How well do first-principles methods describe NaVO2(IO3)2·H2O (P21)?

### Volume
| source | value | notes |
|---|---|---|
| r²SCAN+rVV10 | 12.77 Å³/atom | calculated |
| measured | 13.60 Å³/atom | 293 K, diffraction |